Simulation summary

| Compound | Space group | System | Theory | Remark | Top optical phonon [cm-1] | measured |
|---|---|---|---|---|---|---|
| Li2GeSe3 | Imm2 | - | SevenNet-0 (machine-learned potential) | without LO-TO splitting | 291 | - |
| WTlOBr4 | C2/m | +0.8% biaxial strain in the (100) plane | r²SCAN+rVV10 | without LO-TO splitting | 397 | - |
| barium metatantalate (BaTa2O6) | P-31m | +1.6% (0001) biaxial strain | GGA-PBEsol | without LO-TO splitting | 744 | - |
| NiLa2Te | R-3m | - | HSE03 | without LO-TO splitting | 141 | - |
| ordered Cs1.5Rb0.5S | P-4m2 | - | r²SCAN | without LO-TO splitting | 176 | - |
| Ti3VAl2C2 | P3m1 | - | MACE-MPA-0 (machine-learned potential) | without LO-TO splitting | 598 | - |
| Au9Pd2Li | P-3m1 | - | PET-OMat-S (machine-learned potential) | without LO-TO splitting | 272 | - |
| In2BiCsBr6 | R3 | - | PET-OMat-S (machine-learned potential) | without LO-TO splitting | 141 | - |
| V4PdSi5 | P4/mmm | - | GGA-PBEsol | without LO-TO splitting | 359 | - |
| CsRbAu2O4 | Amm2 | - | AM05 | without LO-TO splitting | 585 | - |
| ordered In0.25Ga0.5Al0.25Sb | P-42m | - | SevenNet-l3i5 (machine-learned potential) | without LO-TO splitting | 263 | - |
| Rh2Ta | Cmcm | -3.6% (010) biaxial strain | HSE | without LO-TO splitting | 266 | - |
| L12 InAg3 | - | uniaxial strain ∥ [111]: +0.5% | GGA-PBEsol | doubtful: the k-mesh, or the interpolation on it, may be too coarse; without LO-TO splitting | 158 | - |
| MgGeP2 | I-42d | +2.4% uniaxial strain along [001], other dimensions held | r²SCAN | without LO-TO splitting | 378 | - |
| Pd2InAu | P4/mmm | - | PET-OMat-S (machine-learned potential) | without LO-TO splitting | 156 | - |
| 1T-platinum disulfide | - | +1.5% (10-10) biaxial strain | SevenNet-l3i5+D3(BJ) (machine-learned potential) | without LO-TO splitting | 297 | PtS2 (P-3m1): highest zone-centre phonon 343 cm⁻¹ (film, Raman) |
| TiAgB | Cmcm | - | GGA-PBEsol | without LO-TO splitting | 850 | - |
| AuBO2 | C2/m | fixed AgBO2 cell | GGA-PBEsol | without LO-TO splitting | 1209 | - |
| V3Nb3C2N4 | P3m1 | - | MACE-MPA-0 (machine-learned potential) | without LO-TO splitting | 589 | - |
| SnGe3S4 | Pm | +2.4% biaxial strain in the (001) plane, other dimensions held | r²SCAN+rVV10 | without LO-TO splitting | 331 | - |
| Mg2Pd2Al | Immm | - | GGA-PBEsol | without LO-TO splitting | 375 | - |
| Al5Ru | P2/m | - | PET-OMat-S (machine-learned potential) | without LO-TO splitting | 386 | - |
| Zr3S4Te2 | P-3m1 | +0.5% (0001) biaxial strain | r²SCAN+rVV10 | without LO-TO splitting | 319 | - |
| SnCu2MgTe4 | P-42m | - | r²SCAN | without LO-TO splitting | 281 | - |